Calculated properties

Crystal	Space group	System	Functional	Result	experiment
FePt2Zn	P4/mmm	-	SOGGA	volume 13.6 Å³/atom	-
Hf4C3Se	Cmmm	-	hybrid DFT (HSE06)	calculated band gap 0.00 eV	-
Mg4MnCd3S4Te4	Cm	uniaxial strain ∥ [010]: +1.5%	DFT (r2SCAN)	calculated band gap 1.80 eV	-
Rh3Zn2In	P4/mmm	-	DFT (LDA)	density of states within about 0.2 eV of the Fermi level 0.393 states/eV per atom	-
K2BaIrO5	Immm	under 2 GPa pressure	DFT-PBEsol	calculated band gap 0.00 eV	-
LiCuAg2Cl4	Pmm2	-	DFT (r2SCAN)	calculated band gap 1.02 eV	-
Sc8Ru2ZnCu	I4/mmm	-	DFT-PBEsol	volume 19.5 Å³/atom	-
SrWAs3	C2/m	-	PET-OMAD-S (machine-learned potential)	shear modulus (Hill average) 21.09 GPa; Young's modulus (Hill average) 53.89 GPa; Poisson's ratio (Hill average) 0.278; longitudinal speed of sound in a polycrystal 3.308 km/s; transverse speed of sound in a polycrystal 1.835 km/s; elastic Debye temperature 204.6 K	-
Hf2CoIn	P4/mmm	spins alternating (110) planes	DFT-PBEsol	volume 18.1 Å³/atom	-
CO2	P6222	-	hybrid DFT (HSE06)	lattice constant a 4.233 Å; lattice constant c 4.601 Å; density 3.071 g/cm³; mean distance to the nearest neighbour 1.377 Å	CO2 (solid, Pa-3): density 1.627 g/cm³ (143 K)
Ti4WCu3	P4/mmm	biaxially strained by -3% in the (100) plane	EAM (force field)	energy relative to the unstrained cell 10.19 meV/atom; mean in-plane stress, positive in tension -3.456 GPa	-
MnPtCoAl	F-43m	-	SevenNet-0 (machine-learned potential)	volume 13.5 Å³/atom	-
CoNiAl2	Fm-3m	-	PET-OMat-S (machine-learned potential)	lowest optical phonon at the zone centre (negative if imaginary) 190.3 cm⁻¹	-
Ta4Ni3	P6/mmm	-	hybrid DFT (HSE06)	lowest optical phonon at the zone centre (negative if imaginary) 95.81 cm⁻¹	-
MoC	P-6m2	lattice fixed to that of VC	DFT-PBEsol	elastic constant C13 355.1 GPa; elastic constant C33 1359 GPa; elastic constant C44 386.4 GPa; Poisson's ratio (Hill average) 0.260; longitudinal speed of sound in a polycrystal 10.28 km/s; transverse speed of sound in a polycrystal 5.855 km/s	unstrained MoC (hexagonal): Poisson's ratio 0.204
ScZrCoZn	P4mm	-	MACE-MPA-0 (machine-learned potential)	elastic constant C44 38.14 GPa; Poisson's ratio (Hill average) 0.325; longitudinal speed of sound in a polycrystal 4.645 km/s; transverse speed of sound in a polycrystal 2.366 km/s; elastic Debye temperature 305.8 K	-
Ga3Al3Sb2PAs3	Cm	uniaxial strain ∥ [100]: -1.5%	DFT (r2SCAN)	hole mass (harmonic mean over directions) 0.188 m_e; energy relative to the unstrained cell 1.994 meV/atom; uniaxial stress, positive in tension -1.706 GPa	-
InSe2	P-3m1	-	rev-vdW-DF2	bulk modulus 54 GPa	-
CsNa2TaSe3O	Cm	-	DFT-PBEsol	volume 28.4 Å³/atom	-
C11b Cr2Al	-	under 2 GPa pressure	HLE17	density of states within about 0.2 eV of the Fermi level 0.792 states/eV per atom; mean Fermi velocity 2.928 10⁵ m/s	-
CFN	I4mm	-	PET-MAD-S 1.6+D3(BJ) (machine-learned potential)	bulk modulus 8 GPa	-
SrCuMnGe2	F222	ordered variant in I-4m2	HSEsol	net magnetic moment 0.80 μB/atom	-
Ti2PBi	P63/mmc	-	PET-MAD-S 1.6 (machine-learned potential)	shear modulus (Hill average) 69.92 GPa; Young's modulus (Hill average) 172.5 GPa; elastic constant C11 183.2 GPa; elastic constant C12 63.94 GPa; elastic constant C13 73.10 GPa; elastic constant C33 184.7 GPa	-
Cl	I4/m	-	B1WC	calculated smallest direct gap 4.166 eV	-
C6H7N3O3	P21/c	-0.8% biaxial strain in the (001) plane	r2SCAN+D3(BJ)	lattice constant a 8.961 Å; lattice constant b 11.13 Å; lattice constant c 6.717 Å; density 1.683 g/cm³; mean distance to the nearest neighbour 1.131 Å; shortest distance from N to its first shell of neighbours 1.028 Å	-
C26H8Br2F14N2O4	P-1	-	GW (G0W0@PBEsol)	calculated band gap 3.49 eV	-
Li2YScTe4	P2/m	-	DFT (LDA)	hole mass (harmonic mean over directions) 0.289 m_e; shear modulus (Hill average) 26.37 GPa; Young's modulus (Hill average) 65.62 GPa; Poisson's ratio (Hill average) 0.244; longitudinal speed of sound in a polycrystal 3.802 km/s	-
Sn2GeSiO8	I-4	-	SevenNet-0 (machine-learned potential)	bulk modulus 180 GPa	-
Mg2HgZnSeTe3	P1	-	hybrid DFT (HSE06)	volume 31.1 Å³/atom	-
Sr2ScNbO6	C2/m	-	mBJ	calculated band gap 3.98 eV	-
Ta2Se	P4/nmm	-2% biaxial strain in the (001) plane	rVV10	calculated band gap 0.00 eV	unstrained Ta2Se (P4/nmm): band gap 0 eV (a metal, no gap)
YRu3B2	P6/mmm	-	DFT-PBEsol	volume 12.9 Å³/atom	volume 13.13 Å³/atom (diffraction)